First-principles data

PtLi2Se2 [C2/m]
functional: r²SCAN+rVV10
energy of formation: -0.95 eV/atom

diuranium pentoxide [Cmcm]
functional: r²SCAN+U
volume: 13.4 Å³/atom
measured: U2O5 (Pnma): volume 16.04 Å³/atom (diffraction)